| Formula | Space group | experimental value | Theory | Volume [Å³ per atom] |
|---|---|---|---|---|
| cubic Cr4MnCoO8 | F-43m, cubic | - | r²SCAN+U | 10.6 |
| La3CI6 | P-1 | - | r²SCANh | 41.2 |
| Ca2ScO3 | Immm | - | DFT-r2SCAN | 12.6 |
| Li2MgTiO4 | Pmn21 | - | DFT-r2SCAN | 11.1 |
| monoclinic nickel tungsten oxide | - | volume 10.65 Å³/atom (diffraction) | r²SCAN+U | 10.7 |
| orthorhombic CoSc2LiC4 | Immm, orthorhombic | - | DFT-r2SCAN | 10.5 |
| cubic SiOS | I-43m, cubic | - | DFT-r2SCAN | 24.7 |
| rhombohedral Mo8BS16Br3 | R32, rhombohedral | - | r²SCAN+rVV10 | 20.2 |